Simulation summary

formula & symmetry & system & method & remark & result & observed \\
\hline
In$_3$Ru & P4$_2$/mnm, tetragonal & - & r²SCAN & - & lattice thermal conductivity along a at 300 K by the Boltzmann equation in r2SCAN 3.99 W/(m K); lattice thermal conductivity along b at 300 K by the Boltzmann equation in r2SCAN 3.99 W/(m K); lattice thermal conductivity along c at 300 K by the Boltzmann equation in r2SCAN 3.33 W/(m K); free path beyond which half of the heat is carried at 300 K by the Boltzmann equation in r2SCAN 49.2 nm; mean lattice thermal conductivity with one isotope of each element at 300 K by the Boltzmann equation in r2SCAN 3.79 W/(m K); share of the heat-carrying phonons' scattering that is by four-phonon collisions at 300 K by the Boltzmann equation in r2SCAN 6.5 % & thermal conductivity 5.5 W/(m K) (300 K, less the electrons' part, lattice part) \\
In3AlP4 & I-42m & - & HSE06 & - & computed least direct gap 2.05 eV & In3AlP4 (alloy, P63mc): band gap 2.05 eV (nanostructure, 300 K, cathodoluminescence) \\
(110)-oriented ZnHgMg$_2$Se$_4$ surface & I-42m, tetragonal & - & r²SCAN+rVV10 & - & surface energy 0.5 J/m2 & - \\
Sc$_4$GeS$_3$ & I4/mmm, tetragonal & - & r²SCAN & - & volume 19 Å³/atom & - \\
CdCu$_2$SiSeS$_3$ & Cm, monoclinic & - & DD-RSH-CAM with spin-orbit coupling & - & computed excess of the least direct gap over the band gap by DD-RSH-CAM 0.00 eV & - \\
La4Ga6O15 & Ima2 & - & r²SCAN with the gap of HSE06, with independent particles & - & film's extinction coefficient k at 193 nm 0.29; film's refractive index n at 193 nm 2.42 & - \\
NiYGe$_3$ & Cmmm, orthorhombic & compare: mixture & PBEsol against the same mixture relaxed again & - & energy in PBEsol above the mixture of its competing phases -34 meV per atom & - \\
Ni$_3$Fe$_4$ & I4/mmm, tetragonal & - & r²SCAN, for the best-conducting or the mean polarisation & above a zero of ε1 at 1.33 eV that is too damped to count & energy of the lowest plasmon for the best-conducting or the mean polarisation 11.93 eV & - \\
Sc3Sb2Se & Immm & - & r²SCAN+rVV10 & - & width of the hyperbolic range of photon energy 0.00 eV; chroma C* 1; lightness L* 68.7; redness a* 0.00; yellowness b* -1; least plasma energy over polarisations 3.57 eV & - \\
stillwellite-(Ce) (CeSiBO$_5$) & - & - & HSE06 & - & energy of formation -3.1 eV/atom & - \\
barium nickel tungstate & Fm-3m, cubic & - & r²SCAN, at 300 K with vibrations & - & volume at 300 K with vibrations by r2SCAN 13.31 Å³ per atom & volume 13.12 Å³/atom (diffraction) \\
X2-Sc2SiO5 & C2/c & - & r²SCAN0 & - & volume 12 Å³/atom & - \\
In$_5$As$_3$S$_3$ & Pmm2, orthorhombic & - & r²SCAN+rVV10 & - & volume 28 Å³/atom & - \\
cubic Y$_3$KF$_{10}$ & - & - & r²SCAN0, of the electrons alone, at long wavelengths & - & birefringence 0.000; refractive index 1.487 & refractive index 1.4856 (cubic, at 600 nm, 300 K) \\
Ag$_5$YBa$_2$Se$_6$ & C2/m, monoclinic & - & r²SCAN & - & bulk modulus 50 GPa & - \\
mercury oxide & Pm-3m, cubic & - & r²SCAN & - & energy of formation 0.1 eV/atom & HgO (montroydite, Pnma): formation enthalpy -21.7 kcal/mol (red form) \\
AuVO4 & P-1 & - & r²SCAN+U & - & density 7.20 g/cm³; energy above competing phases 70 meV/atom & - \\
Hf4ON & P21/c & - & r²SCAN & - & shear modulus 117 GPa; Young's modulus 291 GPa & - \\
SnCaSr & Pnma, orthorhombic & - & r²SCAN & - & density 3.90 g/cm³; energy above competing phases -36 meV/atom; cohesive energy 3.19 eV/atom & - \\
AlCd$_2$CuTe$_4$ & I-42m, tetragonal & - & perturbation theory (r²SCAN) & - & electronic permittivity, as AMSET was given it 8.1 & - \\
baddeleyite-type NbON & P21/c & temperature: 300 & Boltzmann equation in PET-MAD, on a structure that the potential relaxed and DFT didn't & - & mean lattice thermal conductivity at 300 K by the Boltzmann equation in a learned potential 18.74 W/(m K); lattice thermal conductivity in its best direction at 300 K by the Boltzmann equation in a learned potential 19.91 W/(m K); lattice thermal conductivity in its worst direction at 300 K by the Boltzmann equation in a learned potential 17.60 W/(m K); ratio of the best direction's lattice thermal conductivity to the worst's at 300 K by the Boltzmann equation in a learned potential 1.13; mean lattice thermal conductivity with one isotope of each element at 300 K by the Boltzmann equation in a learned potential 18.75 W/(m K); mean width of the phonons, as a share of their frequency, at 300 K by the Boltzmann equation in a learned potential 1.06 % & - \\
VAlO$_3$ & R-3, rhombohedral & - & derived from displacements and Berry phases for the dielectric response (r²SCAN+U) & - & lowest polar vibration 290 cm⁻¹ & - \\
olivine-type TmNaGeO$_4$ & - & - & r²SCAN & - & lattice thermal conductivity in its best direction at 300 K by the Boltzmann equation in r2SCAN 6.48 W/(m K) & - \\
FeMnBiSrO$_6$ & R3, rhombohedral & - & r²SCAN+U & without LO-TO splitting & top optical phonon 673 cm-1 & - \\